We ran r2SCAN on NdGeBi (space group Cmcm) and found that its calculated band gap is 0.00 eV. When MgZn2O3 (space group I-4m2) (at 4 GPa) is calculated with DD-RSH-CAM, the calculated smallest direct gap is 4.810 eV. When MgZn2O3 (alloy, P63mc) is measured, the band gap is 3.99 eV (film, optical transmission). We ran HSE06 on EuAgMgCa (space group F$\bar{4}$3m) (remark: not the ground state) and found that its density of states within about 0.2 eV of the Fermi level is 0.722 states/eV per atom, its spin polarisation near the Fermi level is -4.61 %, its shear modulus (Hill average) is 11.14 GPa, its Young's modulus (Hill average) is 28.98 GPa, its elastic constant C11 is 33.74 GPa and its elastic constant C12 is 19.56 GPa. When Au$_2$BaSb$_2$ (space group P2$_1$/m) is calculated with PET-OMat-S (machine-learned potential) (remark: without LO-TO splitting), the highest zone-center phonon frequency is 147 cm-1. When ZnAl3 (space group I4/mmm) is calculated with PBEsol, the resistivity times mean free path, ρλ (mean over directions) is 5.442 10⁻¹⁶ Ω m², the resistivity times mean free path, ρλ (in the basal plane) is 5.362 10⁻¹⁶ Ω m², the resistivity times mean free path, ρλ (along c) is 5.609 10⁻¹⁶ Ω m², the Poisson's ratio (Hill average) is 0.349, the longitudinal speed of sound in a polycrystal is 5.581 km/s and the transverse speed of sound in a polycrystal is 2.688 km/s. When ordered RbGaBr$_{2.5}$Cl$_{0.5}$ (space group P1) is calculated with PBEsol, the shear modulus (Hill average) is 3.00 GPa, the Young's modulus (Hill average) is 8.01 GPa, the highest zone-centre vibration of the computed cell is 328.8 cm⁻¹, the energy of mixing from RbGaCl3 and RbGaBr3 in the C2/m structure is 0.143 meV/atom, the Poisson's ratio (Hill average) is 0.333 and the longitudinal speed of sound in a polycrystal is 1.852 km/s. When PdTi$_5$ (space group Cmmm) (ε_[100] = +3%, uniaxial) is calculated with MEAM (force field), the uniaxial stress, positive in tension is 2.722 GPa. When V2MoRh (space group Fm-3m) is calculated with HSE06, the calculated band gap is 0.00 eV.